crystal	case	observed	functional	remark	result
Ge2AsP	sheet	-	HSEsol	doubtful	EA 3.7 eV
hexagonal zinc sulphide	-	volume 19.81 Å³/atom (diffraction)	LDA	-	atomic volume 19 Å3/atom